Comparing methods with experiment: volume

WMn2Sn (Fm-3m): calculated: DFT-PBE 14.13 Å³/atom; DFT-r2SCAN 13.95 Å³/atom; DFT (LDA) 13.41 Å³/atom | expt.: 15.75 Å³/atom (diffraction)
K2H7P3O9 (P-1): calculated: DFT-r2SCAN 12.5 Å³/atom | expt.: 12.63 Å³/atom (diffraction)
Cs3MnBr5 (I4/mcm): calculated: DFT (LDA) 35.62 Å³/atom; DFT-PBEsol 38.36 Å³/atom; DFT-PBE 42.5 Å³/atom | expt.: 39.83 Å³/atom (diffraction)
Na2BeSiO4 (Pca21): calculated: DFT-r2SCAN 10.4 Å³/atom | expt.: 10.51 Å³/atom (diffraction)